- ZnBa3O4 in R-3c, #167: r²SCAN calculated widest gap near the Fermi level 2.527 eV, calculated gap between filled and empty levels 2.527 eV
- BaPdAs, (11-20) film, about 9 Å thick, with Ni for the outermost Pd: r²SCAN density of states within about 0.2 eV of the Fermi level 0.921 states/eV per atom
- Cu3SbSe4 in I-42m, Ga substituting for Sb, 1 in 4: r2SCAN+D3(BJ) density of states within about 0.4 eV of the Fermi level 0.372 states/eV per atom
- PrLiGe in P-62m, #189: LDA largest spin moment on one atom 1.999 μB
- Mo3TaS7Te in P3m1, #156, Vac_{S}⁰ (site 1 of 7), 36-atom supercell, elemental reference states: rMS-RPBEl (remark: doubtful: it includes the strain energy of another functional's geometry) formation energy 2.53 eV
- BiIn3Te4 in I4/mmm, #139, (100)-oriented surface, 9.4 Å thick layer: HISS calculated band gap 0.00 eV
- Ga3In4P2As5 in Cm, #8: PBE0 calculated widest gap near the Fermi level 1.120 eV, calculated gap between filled and empty levels 1.120 eV
- ZnNi2Co in I4/mmm, #139: GGA-PBEsol bulk modulus 199 GPa
- KCrO2 in P63/mmc, (11-20) surface, 7.6 Å film: r²SCAN (remark: not the ground state) ionization energy 1.85 eV
- PdAuSnSb in P3m1, (11-20) surface, 6.3 Å film: N12 density of states within about 0.2 eV of the Fermi level 0.569 states/eV per atom
- ScSbSe2Te in P1, #1, Pb_{Sb} (next to 6 Se), 1 of 6 replaced: BEEF-vdW (remark: doubtful: it includes the strain energy of another functional's geometry) substitution energy -0.14 eV
- Pd2In in C2/m: r²SCAN lattice constant a 8.662 Å, lattice constant b 4.132 Å, lattice constant c 5.671 Å
- Hg3Eu in P6_3/mmc, #194: r²SCAN (remark: not the ground state) transverse speed of sound in a polycrystal 0.929 km/s, elastic Debye temperature 105.6 K
- ScZrCu4Ga2 in P-6m2, neutral Cu vacancy (next to 4 Cu, 3 Ga, 3 Sc and 1 Zr), 32-atom cell, from the pure elements: MACE-MPA-0 (machine-learned potential) formation energy 0.95 eV
- Cu2NiSc3 in Cmmm, #65: r²SCAN density of states within about 0.4 eV of the Fermi level 0.661 states/eV per atom
- HP-clinoenstatite MgSiO3, Bi_{Si}, 1 of 8 replaced: LAK calculated widest gap near the Fermi level 3.251 eV, calculated gap between filled and empty levels 0.959 eV; vs experimental value: undoped MgSiO3 (enstatite, Pbca): band gap = 8.8 eV (300 K, normal-incidence specular reflectance)
- SnFe8 in I4/mmm, #139, (101)-oriented surface, 12.9 Å thick layer: HSE net magnetic moment 2.57 μB/atom
- NbMo3 in Fm-3m, (110) surface, 8.9 Å film: r²SCAN work function 4.53 eV
- Sc2Se3 in Fddd, (001) surface, 22.8 Å film: PET-MAD-S 1.6 (machine-learned potential) surface energy 0.52 J/m2
- Mo2WNb3, (001) thin film, thickness ≈ 14 Å, indexed as {110} in the underlying cubic cell, Ta substituted for the outermost Mo: r²SCAN density of states within about 0.2 eV of the Fermi level 0.762 states/eV per atom
- stannite ZnCu2SiSe4: rMS-RPBEl calculated widest gap near the Fermi level 0.603 eV, calculated gap between filled and empty levels 0.603 eV; vs experimental value: ZnCu2SiSe4 (Pmn21): band gap = 2.35 eV (roughly, a direct gap, at room temperature, by electrolyte electroreflectance, on a single crystal)
- SnSi5C4Ge2 in Pmm2, As substituting for C (site 1 of 4), 1 in 16: HSE substitution energy 0.49 eV
- Sc3Pt3CuGe2 in P-62m: HSE (remark: doubtful: it includes the strain energy of another functional's geometry) formation energy -1.10 eV/atom
- InSc3Mg in Cmcm, #63, (001)-oriented surface, 4.6 Å thick layer: PET-OMat-S (machine-learned potential) surface energy 1.02 J/m2
- Pd9Nb2Y in I4/mmm, #139, Y_{Pd}⁰ (site 3 of 4), 24-atom supercell, elemental reference states: AM05 (remark: doubtful: it includes the strain energy of another functional's geometry) formation energy 0.85 eV
- Ni4Pt3Co2 in C2/m, #12: GGA-PBEsol density of states within about 0.4 eV of the Fermi level 1.211 states/eV per atom, spin polarisation near the Fermi level -52.36 %, largest spin moment on one atom 1.867 μB
- Al3GaIn3P7 in Cm, #8, Vac_{P}⁰ (site 7 of 7), 42-site supercell: GGA-PBEsol (remark: doubtful: it relaxed to a cell whose proportions differ from the given one's by over 8%) net spin moment of the cell 0.625 μB, largest spin moment on one atom 0.040 μB
- Co2ZnSi in Fm-3m, (110) surface, 5.9 Å film: vdW-DF3-opt2 (remark: doubtful: it includes the strain energy of another functional's geometry) surface energy 1.92 J/m2
- Al2Cu3Ti5 in P3m1, #156, Al_{Cu}⁰ (site 2 of 3), 40-site supercell: HSE density of states within about 0.4 eV of the Fermi level 0.527 states/eV per atom
- SmAgPb in P63mc, (10-10) surface, 4.2 Å film: PBEsol+SOC net magnetic moment 2.02 μB/atom
- Ni2Co4Fe in R3m, #160, (11-20)-oriented surface, 3.7 Å thick layer: GGA-PBEsol density of states within about 0.2 eV of the Fermi level 1.414 states/eV per atom, spin polarisation near the Fermi level -72.80 %, largest spin moment on one atom 2.896 μB
- Sb4Te3 in R-3m, #166, Sb-site vanadium (6-fold site), 1 of 16 replaced: HSE (remark: doubtful: the moment doesn't fit the electron count, so bands are partly filled on this k-mesh) calculated gap between filled and empty levels 0.000 eV, net spin moment of the cell 2.75 μB, largest spin moment on one atom 2.613 μB